DFT results

Within LDA, ZnCdHgS3 [Cc, no. 9] (remark: doubtful: it includes the strain energy of another functional's geometry) is found to have a mixing energy relative to Cd2HgS3 and Zn2HgS3 in the Cmc21 structure of 2.083 meV atom⁻¹. As measured, bulk Bi2Se2Te (alloy, R-3m) has a band gap of 0.25 eV (ARPES at 10-80 K). Within HSE06+D3, an atomically thin sheet of Bi2Se2Te [R3m, no. 160] (1 layer) is found to have a computed min. direct gap of 1.760 eV and a harmonic mean of the directional hole effective masses of 0.398 m₀. Within r2SCAN, a neutral Cr-on-Nb antisite in Nb2CrFe3 [R-3m] (24-atom cell) (remark: doubtful) is found to have a mean radial displacement of the defect's first coordination shell (positive outward) of -0.028 angstrom and a maximum host-atom displacement of 0.070 angstrom. An atomically thin sheet of MnFeS2 [P-4m2, no. 115] (1 layer) was studied in rVV10 (remark: doubtful), where its spin polarization near the Fermi level equals 56.20 % and its maximum local spin moment equals 2.889 μB. The (11-20) face of InAl3Sb4 [R3m, no. 160] (4.4 Å film) was studied in HSE06, where its ionisation energy equals 5.5 eV. Y substituting for Pt in L12 TiPt3 [Pm-3m] (1 in 24) was studied in LDA (remark: doubtful: it includes the strain energy of another functional's geometry), where its ΔE_sub equals 1.2 eV. A (001) surface slab of Pd6NiAl2 (about 12 Å thick ({110} on the underlying tetragonal axes), with In for the outermost Al) was studied in HSE06, where its E_vac − EF equals 4.5 eV. Within mBEEF, HgZn4S4Se [Imm2] is found to have a harmonic mean of the directional hole effective masses of 0.418 m₀. Within SCAN+rVV10, the neutral antimony vacancy (next to 2 Sc and 4 Y) in Y5Sc3Sb8 [R-3m, no. 166] (32-atom cell) is found to have a computed electronic gap between occupied and empty levels of 0.000 eV. Within r2SCAN+D3(BJ), a substitutional carbon impurity at the arsenic site in Sb2AsS2 [C2/m, no. 12] (1 in 6) is found to have a ΔE_sub of 3.2 eV. Within MS-PBEl, the (111) face of Mg6Ga2N [Fm-3m, no. 225] (19.8 Å film) (remark: doubtful: it includes the strain energy of another functional's geometry) is found to have a surface energy per unit area of 0.7 J/m². Within r2SCAN, the (101) face of Ga2Sn2Bi [I4/mmm, no. 139] (11.2 Å film) is found to have a surface energy per unit area of 0.3 J/m². Within LDA, a substitutional bismuth impurity at the selenium site (site 3 of 5) in Hf2Sn2S3Se5 [P3m1, no. 156] (1 in 15) (remark: doubtful: it includes the strain energy of another functional's geometry) is found to have a ΔE_sub of 2.7 eV. Within revTPSS, a substitutional indium impurity at the gold site in TaFe4Au [F-43m, no. 216] (1 in 4) is found to have a near-Fermi-level density of states (DOS, window half-width ≈ 0.4 eV) of 0.839 states/eV per atom, a spin polarization near the Fermi level of -20.57 %, a total spin moment per cell of 27.56 μB and a maximum local spin moment of 1.934 μB. YFeO3 orthoferrite was studied in r2SCAN, where its net magnetic moment μ equals 1.0 μB/atom. The (010) face of Zr5C4N [Immm, no. 71] (4.6 Å film) was studied in r2SCAN, where its computed band gap equals 0.0 eV. A substitutional arsenic impurity at the nitrogen site in pyrite-type SiN2 (1 in 16) was studied in HSE06, where its computed widest gap in the density of states around EF equals 4.664 eV and its computed electronic gap between occupied and empty levels equals 4.664 eV. The neutral selenium vacancy (next to 3 Ti) in TiMo3Se2Te6 [P3m1, no. 156] (36-atom cell) was studied in rVV10 (remark: doubtful: a reported test of magnetic order or of stability may not show what is said of it), where its near-Fermi-level density of states (DOS, window half-width ≈ 0.4 eV) equals 0.210 states/eV per atom. BaMgTe2O7 [Ama2] was studied in PBEsol, where its computed widest gap in the density of states around EF equals 2.110 eV and its computed electronic gap between occupied and empty levels equals 2.110 eV. Cu4InSn2Bi [Pmm2] was studied in MACE-MPA-0 (machine-learned potential), where its B0 equals 65 GPa. Fr3CuAg2Sb2 [C2/m, no. 12] was studied in PBEsol (remark: doubtful: the cell and its end members may not have kept one structure), where its mixing energy relative to Fr3Ag3Sb2 and Fr3Cu3Sb2 in the R-3m structure equals -0.195 meV atom⁻¹. Bi5SbTe9 [Cm, no. 8] was studied in r2SCAN+D4, where its harmonic mean of the directional hole effective masses equals 0.187 m₀. Within r2SCAN+SOC, a substitutional tin impurity at the indium site in BaIn2Sb [P4mm, no. 99] (1 in 16) (remark: doubtful: it includes the strain energy of another functional's geometry) is found to have a ΔE_sub of 0.4 eV. The neutral hafnium vacancy (next to 4 C and 2 N) in Hf2Ta2C3N [Pmmm, no. 47] (32-atom cell) was studied in r2SCAN+SOC, where its near-Fermi-level density of states (DOS, window half-width ≈ 0.4 eV) equals 0.184 states/eV per atom. The (10-10) face of NbCoP [P-62m, no. 189] (5.2 Å film) was studied in HSE06, where its near-Fermi-level density of states (DOS, window half-width ≈ 0.2 eV) equals 0.649 states/eV per atom. The (110) face of VSnS4 [Imma, no. 74] (7.4 Å film) was studied in HSEsol (remark: doubtful), where its E_vac − EF equals 5.9 eV. A substitutional phosphorus impurity at the selenium site (site 3 of 5) in Zn6Se5Te [Cm, no. 8] (1 in 15) was studied in LDA, where its computed widest gap in the density of states around EF equals 0.814 eV and its computed electronic gap between occupied and empty levels equals 0.000 eV. Within PBEsol, the (010) face of Cd2ZnWO6 [P2_1/c, no. 14] (5.5 Å film) is found to have a computed band gap of 2.1 eV. Within r2SCAN, MnCoSi2 [P4/mmm, no. 123] is found to have a near-Fermi-level density of states (DOS, window half-width ≈ 0.4 eV) of 0.273 states/eV per atom. A substitutional mercury impurity at the cadmium site (3-fold site) in NaCd4As3 [R-3m, no. 166] (1 in 16) was studied in PBEsol, where its ΔE_sub equals 0.2 eV. A neutral Cl-on-Au antisite in a sheet of AgAuCl4 (36-atom cell, from the pure elements) was studied in r2SCAN, where its defect formation energy equals 2.7 eV. Ni2Cu3Al2In3 [Cm, no. 8] was studied in r2SCAN, where its D_calc equals 7.676 g/cm^3, its mean distance to the closest neighbouring atom equals 2.493 angstrom, its lattice constant a equals 12.32 angstrom, its lattice parameter b equals 4.209 angstrom, its c-axis lattice parameter equals 7.069 angstrom and its angle β between the conventional lattice vectors a and c equals 123.5 deg.